Simulation summary

[DFT (PBE)] ordered Ge0.75Si0.25 (R3m) (remark: doubtful: the gap is so narrow that the bands may be inverted): electron band mass = 0.02 mₑ
[DFT (PBE)] SrTl (Pm-3m), +1.2% biaxial strain in the (001) plane: volume per atom = 35.7 Å3/atom; vs measured: unstrained SrTl (Pm-3m): volume 32.58 Å³/atom (diffraction)
[DFT (PBE)] Zr3N (P6322), on the lattice of Zr3C: average DOS within approximately ±0.2 eV of the Fermi level = 0.631 states/eV per atom
[PBE+SOC] VTi3Si8 (Pmm2): average DOS within approximately ±0.4 eV of the Fermi level = 0.377 states/eV per atom
[HSE06 hybrid DFT] Sr6CN2Te (P4/mmm): computed smallest valence-to-conduction band gap at the same k-point = 0.621 eV
[DFT (PBEsol)] TaVS2Se2 (P3m1): net magnetic moment μ = 0.13 μ_B/atom
[PET-OMat-S (machine-learned potential)] half-Heusler MgCuBi (F-43m): volume per atom = 22.2 Å3/atom
[DFT (PBE)] HfSnSe2Te2, sheet: average nearest-neighbor distance ⟨d_NN⟩ = 2.770 Å, distance between the outermost atomic planes = 3.709 Å, lattice parameter a = 3.857 Å, lattice parameter b = 6.968 Å, mean bond length between the Sn site and its 6 nearest neighbours = 2.850 Å
[DFT (PBEsol)] LaAl3C3 (P6_3/mmc), at 6 GPa: relative change in volume ΔV/V_0 = -3.709 %
[PET-MAD-S 1.6 (machine-learned potential)] K4SnS4 (P-43m) (remark: without LO-TO splitting): maximum zone-center phonon frequency (no LO-TO splitting) = 328 cm^-1
[MS2] ordered AlP0.5As0.5 (P-4m2): volume per atom = 21.7 Å3/atom
[DFT (PBEsol)] ordered SnZnSe1.5Te0.5 (P4/mmm): average DOS within approximately ±0.2 eV of the Fermi level = 0.233 states/eV per atom